First-principles data

Compound & Space group & experimental value & Theory & Volume [Å³/atom] \\
\hline
intermetallic Mo2CoRh3Cu2 & C222 & - & r2SCAN+rVV10 & 13 \\
Hf5MnRh4 & P4/mmm & - & MACE-MPA-0 (machine-learned potential) & 17 \\
KAsF6 & C2/m & KAsF6 (R-3): volume 14.17 Å³/atom (291 K, diffraction) & hybrid DFT (HSE06) & 16 \\
Mg3Se3TeZn & Pmm2 & - & DFT (r2SCAN) & 27 \\
HfRhNiSn & F-43m & - & DFT (r2SCAN) & 16 \\
B4P3As & I-42m & - & GFN1-xTB (tight binding) & 12 \\
CsRbAu2O2 (cesium rubidium gold oxide) & Immm & - & r2SCAN+D3(BJ)-ATM & 25 \\
AlCu2Ga5Ir2Ni2 & I4mm & - & DFT (r2SCAN) & 13 \\
BaBiCa2PbSSb & I4mm & - & DFT (r2SCAN) & 34 \\
Mg2C3 & C2/m & - & DFT-PBEsol & 11 \\
Ag3As8Ba4Cu4Li & I-42m & - & DFT-PBEsol & 20 \\
CFNSeSn & Pnma & - & r2SCAN+rVV10 & 20 \\